{"compound": "MnAl", "space_group": "No. 123", "system": "+3% uniaxial strain along [110]", "method": "OFR2", "remark": "doubtful: the cell isn't fully relaxed", "total magnetic moment per atom [μ_B/atom]": 1.20}
{"compound": "BaRu2SbP", "space_group": "No. 107", "method": "HSE06", "remark": "without LO-TO splitting", "highest optical phonon frequency at Γ [cm-1]": 368}
{"compound": "double perovskite Ca3WO6", "system": "+1.5% biaxial strain in the (100) plane", "method": "PBEsol", "volume per atom [Å3/atom]": 13.0, "experimental value": "unstrained Ca3WO6 (P21/c): volume = 12.91 Å³/atom (diffraction)"}
{"compound": "YScIn2N4", "space_group": "No. 160", "method": "r2SCAN", "formation enthalpy [eV per atom]": -1.01}
{"compound": "Zr2TaMn3", "space_group": "P4/mmm", "method": "r2SCAN", "spin polarization ratio near the Fermi energy [%]": -35.30}
{"compound": "Hf2CoIn", "space_group": "No. 123", "system": "spins alternating (110) planes", "method": "HISS", "average DOS within approximately ±0.4 eV of the Fermi level [states/eV per atom]": 0.629, "maximum atom-resolved spin moment [μ_B]": 1.775}
{"compound": "Li2Se", "space_group": "Pn-3m", "method": "PBEsol", "remark": "doubtful", "average nearest-neighbor distance [Å]": 2.371, "cell length a [Å]": 5.475, "average distance from the Li site to its 2 nearest neighbors [Å]": 2.371}
{"compound": "B2 NiMn", "space_group": "No. 221", "method": "LDA", "total magnetic moment per atom [μ_B/atom]": 2.10}
{"compound": "AuS", "space_group": "No. 14", "method": "r2SCAN+D3(BJ)", "volume per atom [Å3/atom]": 20.3}
{"compound": "CO2", "space_group": "No. 136", "system": "started as P41212", "method": "RPA@r2SCAN", "ΔE (vs. Pbcn phase) [meV per atom]": -12.16}
{"compound": "Ca2Cu2CoO2S2", "space_group": "No. 139", "system": "on the lattice of Sr2Cu2CoO2S2", "method": "HSE06", "calculated band gap [eV]": 0.00}
{"compound": "Hf2ZrNbO8", "space_group": "No. 111", "method": "PBEsol", "volume per atom [Å3/atom]": 10.8}